DFT results

At the PBE+U level, spinel Ag2MoO4 (remark: of the electrons alone, at long wavelengths) shows a refractive index of 2.25 and a birefringence of 0.000.
According to revPBE+D3, Be3Al2Si6O18 (P6/mcc) (remark: of the electrons alone, at long wavelengths) has a refractive index of 1.59 and a birefringence of 0.00431. Measurements on Be3Al2Si6O18 (P6/mcc) find a refractive index of 1.56 (beryl, mean of principal indices) and a size of the birefringence of 0.006 (beryl, aquamarine and emerald).
According to revPBE+D3, BaHo2CuO5 (Pnma) (remark: of the electrons alone, at long wavelengths) has a refractive index of 2.53 and a birefringence of 0.500.
According to HSEsol, GaN (remark: of the electrons alone, at long wavelengths) has a refractive index of 2.26 and a birefringence of 0.0311. Experimentally, it has a refractive index of 2.4 (wurtzite, at 555 nm, 300 K).
According to r2SCAN with spin-orbit coupling, InP (geometry: r2SCAN-rVV10) (remark: by independent particles and with the shift to HSE06's gap, at long wavelengths) has a refractive index of 3.01 and a birefringence of 0.000. Measurements on it find a refractive index of 3.1 (approximate).
At the r2SCAN with spin-orbit coupling, by independent particles and with the shift to HSE06's gap, at 589 nm level, alpha-BiB3O6 (C2) (on the r2SCAN structure) shows a refractive index of 1.86 and a birefringence of 0.142. Experiment gives BiB3O6 (C2) a refractive index of 1.919 (single crystal, greatest principal value).
According to revPBE, c-BN (remark: of the electrons alone, at long wavelengths) has a refractive index of 2.15 and a birefringence of 0.000. As measured, it has a refractive index of 2.1 (zincblende). As measured, BN (hexagonal layered (hBN), P63/mmc) has a size of the birefringence of 0.9 (single crystal, at 250 nm, optically negative, imaging spectroscopic ellipsometry).
At the HSEsol level, NdAlO3 (R-3c) (remark: of the electrons alone, at long wavelengths) shows a refractive index of 2.02 and a birefringence of 0.0264.
At the r2SCAN level, KTP-type RbTiO(AsO4) (geometry: r2SCAN-rVV10) (remark: of the electrons alone, at long wavelengths) shows a refractive index of 1.90 and a birefringence of 0.114. As measured, it has a refractive index of 1.9185 (single crystal, at 632.8 nm, greatest principal value, 293 K) and a size of the birefringence of 0.0782 (at 1064 nm).
At the PBE level, layered perovskite Sr2Nb2O7 (Cmc2_1) (remark: of the electrons alone, at long wavelengths) shows a refractive index of 2.16 and a birefringence of 0.156. Experiment gives it a refractive index of 2.16 (at 589 nm, middle principal value).
According to HSE06+D3, InBr (Cmcm) (remark: of the electrons alone, at long wavelengths) has a refractive index of 2.70 and a birefringence of 0.350.
At the r2SCAN with independent particles and HSE06's gap, at 589 nm level, wurtzite ZnO (P63mc) (on the r2SCAN structure) shows a refractive index of 2.05 and a birefringence of 0.00421. In experiments on it, the refractive index is 2.029 (wurtzite, one of two listed values) and the size of the birefringence is 0.016 (zincite, at 589 nm, natural crystal, 99.63% ZnO).
According to r2SCAN, BaLa2ZnO5 (I4/mcm) (using r2SCAN+D4 cell and atomic positions) (remark: of the electrons alone, at long wavelengths) has a refractive index of 2.11 and a birefringence of 0.0292.
At the BLYP level, BaCuB2O5 (C2) (remark: of the electrons alone, at long wavelengths) shows a refractive index of 1.97 and a birefringence of 0.553.
According to r2SCAN0, monoclinic double perovskite Sr2YNbO6 (remark: of the electrons alone, at long wavelengths) has a refractive index of 1.96 and a birefringence of 0.00841.
According to r2SCAN, MgGa2S4 (C2/c) (remark: of the electrons alone, at long wavelengths) has a refractive index of 2.27 and a birefringence of 0.0782.
At the r2SCAN0 level, 1:2 ordered perovskite Ba3MgNb2O9 (remark: of the electrons alone, at long wavelengths) shows a refractive index of 2.02 and a birefringence of 0.0261.
At the LDA level, NaBrO3 (P2_13) (remark: of the electrons alone, at long wavelengths) shows a refractive index of 1.76 and a birefringence of 0.000. As measured, it has a refractive index of 1.6168 (cubic, at 589 nm).
At the revPBE+D3 level, bismuthinite (Bi2S3) (remark: of the electrons alone, at long wavelengths) shows a refractive index of 3.92 and a birefringence of 0.306.
According to BLYP, cubic NiO (remark: of the electrons alone, at long wavelengths) has a refractive index of 4.05 and a birefringence of 0.000. In experiments on it, the refractive index is 2.37 (293 K) and the size of the birefringence is 0.003 (at 590 nm, thin layer, single antiferromagnetic domain below Néel temperature, optic axis [111], approximate).
At the B3LYP level, scheelite-type PbWO4 (remark: of the electrons alone, at long wavelengths) shows a refractive index of 2.04 and a birefringence of 0.0510. In experiments on it, the refractive index is 2.2 (at emission maximum, 420-425 nm) and the size of the birefringence is 0.08 (stolzite, at 589 nm).
At the r2SCAN with spin-orbit coupling, by independent particles and with the shift to HSE06's gap, at long wavelengths level, rock-salt CsF (Fm-3m) (on the r2SCAN structure) shows a refractive index of 1.52 and a birefringence of 0.000. As measured, it has a refractive index of 1.478 (cubic, at 589 nm, 298 K).
According to r2SCAN with spin-orbit coupling, Bi2O2Se (I4/mmm) (r2SCAN-optimized structure) (remark: by independent particles and with the shift to HSE06's gap, at long wavelengths) has a refractive index of 3.41 and a birefringence of 0.419.
According to PBE+D3, YVO4 (I4_1/amd) (remark: of the electrons alone, at long wavelengths) has a refractive index of 2.06 and a birefringence of 0.204. Measurements on it find a refractive index of 2.1 (tetragonal, single crystal, average index) and a size of the birefringence of 0.23 (tetragonal, single crystal, at 589 nm).
According to revPBE+D3, β-Bi2Mo2O9 (remark: D3 may have made this false; of the electrons alone, at long wavelengths) has a refractive index of 2.31 and a birefringence of 0.0524.
At the HSE06 level, zinc-blende GaSb (F-43m) (remark: of the electrons alone, at long wavelengths) shows a refractive index of 3.75 and a birefringence of 0.000. In experiments on it, the refractive index is 3.82 (zincblende, at 1708 nm).
At the HSEsol level, Li2GeO3 (Cmc2_1) (remark: of the electrons alone, at long wavelengths) shows a refractive index of 1.67 and a birefringence of 0.0308. In experiments on Li2GeO3 (Cmc21), the refractive index is 1.73 (orthorhombic, at 589 nm, single value).
According to r2SCAN+rVV10, cubic SrCl2 (remark: of the electrons alone, at long wavelengths) has a refractive index of 1.68 and a birefringence of 0.000. In the lab, it shows a refractive index of 1.65 (at 589 nm).
According to LDA, Cr2O3 (R-3c) (remark: of the electrons alone, at long wavelengths) has a refractive index of 4.01 and a birefringence of 0.0934. When Cr2O3 (R-3c) is measured, the refractive index is 2.5 (at 671 nm).
According to r2SCANh, zincblende BP (F-43m) (remark: of the electrons alone, at long wavelengths) has a refractive index of 2.90 and a birefringence of 0.000. When BP (F-43m) is measured, the refractive index is 3.34 (at 458 nm, 298 K, Brewster angle).
At the PBE0 level, BaMgF4 (Cmc21) (remark: of the electrons alone, at long wavelengths) shows a refractive index of 1.47 and a birefringence of 0.0298. Experimentally, BaMgF4 (Cmc21) has a refractive index of 1.4742 (single crystal, at 532 nm, greatest principal value, 298 K).
At the PBEsol level, cadmoindite (CdIn2S4) (remark: of the electrons alone, at long wavelengths) shows a refractive index of 2.71 and a birefringence of 0.000. Experimentally, CdIn2S4 (Fd-3m) has a refractive index of 2.55.